{"compound": "(101) RuCuAl₄ surface", "space_group": "P4/mmm, tetragonal", "system": "6.7 Å thin film", "method": "PBEsol", "mean distance to the nearest neighbour [Å]": 2.436, "distance between the film's outermost nuclei [Å]": 4.562, "shortest distance between two atoms [Å]": 2.406}
{"compound": "(112̄0) WZ indium phosphide surface", "system": "6.3 Å thin film", "method": "PBE", "ionization potential [eV]": 5.48, "observed": "InP (F-43m): ionisation energy 5.7 eV (photoemission threshold)"}
{"compound": "Ga₃PAs₂", "space_group": "P3m1, trigonal", "system": "Zn-on-Ga substitution (Zn(Ga)) (next to 3 As and 1 P), 1/12 substitution", "method": "vdW-DF", "remark": "doubtful: it includes the strain energy of another functional's geometry", "substitution energy [eV]": 0.53}
{"compound": "(001) lacunar spinel Mo₄GaSe₈ surface", "system": "15.2 Å thin film", "method": "r2SCAN", "remark": "doubtful: it includes the strain energy of another functional's geometry", "surface energy [J/m2]": 0.34}
{"compound": "V2Te3", "space_group": "R-3", "method": "revPBE", "density of states within about 0.4 eV of the Fermi level [states/eV per atom]": 0.851, "spin polarisation near the Fermi level [%]": 81.84, "largest spin moment on one atom [μB]": 1.982}
{"compound": "AuAg₄In₃", "space_group": "P6̄m2, hexagonal", "system": "Cd-on-In substitution (Cd(In)) (next to 12 In), 1/12 substitution", "method": "PBEsol", "lattice constant a [Å]": 3.031, "lattice constant c [Å]": 19.62, "mean distance from the doped site to its 12 nearest neighbours [Å]": 3.227, "change in volume per atom [%]": -0.349}
{"compound": "wurtzite ZnO", "space_group": "P63mc", "system": "(10-10) surface, 11.2 Å film", "method": "PBEsol", "calculated band gap [eV]": 0.89, "observed": "bulk ZnO (P63mc): band gap 3.4 eV"}
{"compound": "TaVC", "space_group": "P3̄m1, trigonal", "system": "Zr-on-vanadium substitution (Zr(V)), 1/8 substitution", "method": "LDA", "density of states within about 0.4 eV of the Fermi level [states/eV per atom]": 0.531}
{"compound": "MnFe₃", "space_group": "P4/mmm, tetragonal", "system": "neutral interstitial H atom (Hᵢ), biaxial ε∥ = +1% on (001), 32 atoms/cell", "method": "PBEsol", "remark": "doubtful", "density of states within about 0.4 eV of the Fermi level [states/eV per atom]": 1.520}
{"compound": "Pt₃Ni₃Al₂", "space_group": "Pmmm, orthorhombic", "system": "Fe-on-Al substitution (Fe(Al)) (next to 8 Ni and 4 Pt), biaxial ε∥ = +2.4% on (001), 12.5% Fe", "method": "PBE", "lattice constant a [Å]": 3.729, "lattice constant b [Å]": 3.930, "lattice constant c [Å]": 7.374, "mean distance from the doped site to its 12 nearest neighbours [Å]": 2.620, "change in volume per atom [%]": -0.042}
{"compound": "Sc2GaBAl4N8", "space_group": "I-4m2", "method": "r2SCAN+rVV10", "remark": "doubtful: it includes the strain energy of another functional's geometry", "energy of mixing from ScGaAl2N4 and ScBAl2N4 in the P-42m structure [meV/atom]": 35.43}
{"compound": "titanium monosilicide (TiSi)", "space_group": "Cmmm, orthorhombic", "system": "(010) slab, 12.6 Å thin film", "method": "r2SCAN", "density of states within about 0.2 eV of the Fermi level [states/eV per atom]": 0.631}
{"compound": "Hf₂GeN₄", "space_group": "Imma, orthorhombic", "method": "r2SCAN", "hole mass (harmonic mean over directions) [m_e]": 0.580}
{"compound": "Fe₂AsCl", "space_group": "P4mm, tetragonal", "system": "two-dimensional crystal, 2-layer", "method": "rev-vdW-DF2", "magnetic moment [μB/atom]": 1.16}
{"compound": "PdZnAl₄", "space_group": "I422, tetragonal", "method": "PBE", "density of states within about 0.2 eV of the Fermi level [states/eV per atom]": 0.365}
{"compound": "AlGa₃O₆", "space_group": "R3, rhombohedral", "system": "Sn-on-Al substitution (Sn(Al)), 1/4 substitution", "method": "PET-OMat-S+D3(BJ) (machine-learned potential)", "substitution energy [eV]": 4.87}
{"compound": "CrGeTe₂", "space_group": "Pnnm, orthorhombic", "method": "PBE", "formation energy [eV/atom]": 0.00}
{"compound": "Mg3ZnS2O2", "space_group": "Cmmm", "method": "PBEsol", "remark": "doubtful", "hole mass (harmonic mean over directions) [m_e]": 1.178}
{"compound": "Ni2InBi", "space_group": "Pmn21", "system": "(100) surface, 4.0 Å film", "method": "optB88-vdW", "surface energy [J/m2]": 0.89}
{"compound": "Fe2CoNi", "space_group": "Pmmm", "method": "EAM (force field)", "lowest optical phonon at the zone centre (negative if imaginary) [cm⁻¹]": 84.19}
{"compound": "(112̄0) Ga₂Al₃As₅ surface", "space_group": "R3m, rhombohedral", "system": "8.1 Å thin film", "method": "PBE", "electron affinity [eV]": 4.09}
{"compound": "(101̄1) Co₂Ni₂Cu surface", "space_group": "R3̄m, rhombohedral", "system": "8.5 Å thin film", "method": "LDA", "work function [eV]": 4.76}
{"compound": "(010) Ta₂TiC₃ surface", "space_group": "Immm, orthorhombic", "system": "8.9 Å thin film", "method": "BLYP", "density of states within about 0.2 eV of the Fermi level [states/eV per atom]": 0.264}
{"compound": "IrO2", "space_group": "P42/mnm", "system": "(001) surface, 8.0 Å film", "method": "LDA", "density of states within about 0.2 eV of the Fermi level [states/eV per atom]": 0.837}
{"compound": "MoSTe", "space_group": "R3m, rhombohedral", "system": "two-dimensional crystal, 1-layer", "method": "r2SCAN+rVV10", "remark": "doubtful", "ionization potential [eV]": 6.06}
{"compound": "HfTiC2", "space_group": "R-3m", "system": "(10-10) surface, 4.6 Å film", "method": "r2SCAN", "work function [eV]": 3.66}
{"compound": "CrCS", "space_group": "Pmn2₁, orthorhombic", "method": "r2SCAN", "remark": "doubtful: the cell's symmetry or starting geometry may have kept it from a lower structure", "calculated band gap [eV]": 0.00}
{"compound": "CsRbSnI₆", "space_group": "F4̄3m, cubic", "method": "MACE-MPA-0 (machine-learned potential)", "shear modulus (Hill average) [GPa]": 3.41, "Young's modulus (Hill average) [GPa]": 9.12, "highest zone-centre vibration of the computed cell [cm⁻¹]": 148.3, "Poisson's ratio (Hill average)": 0.338}
{"compound": "(112̄0) HgCd₂S₂Se surface", "space_group": "P3m1, trigonal", "system": "4.2 Å thin film", "method": "MACE-MPA-0 (machine-learned potential)", "surface energy [J/m2]": 0.18}
{"compound": "(110) NbRu₂Al surface", "space_group": "P4/mmm, tetragonal", "system": "8.8 Å thin film", "method": "LDA", "remark": "doubtful: it includes the strain energy of another functional's geometry", "surface energy [J/m2]": 2.63}
{"compound": "(100) orthorhombic lead chloride surface", "system": "15.1 Å thin film", "method": "LAK", "remark": "doubtful: it includes the strain energy of another functional's geometry", "surface energy [J/m2]": 0.54}
{"compound": "SiO2", "space_group": "Pna21", "system": "(100) surface, 10.2 Å film", "method": "PBEsol", "electron affinity [eV]": 4.63, "observed": "SiO2 (amorphous): electron affinity 0.9 eV (300 K, approximate)"}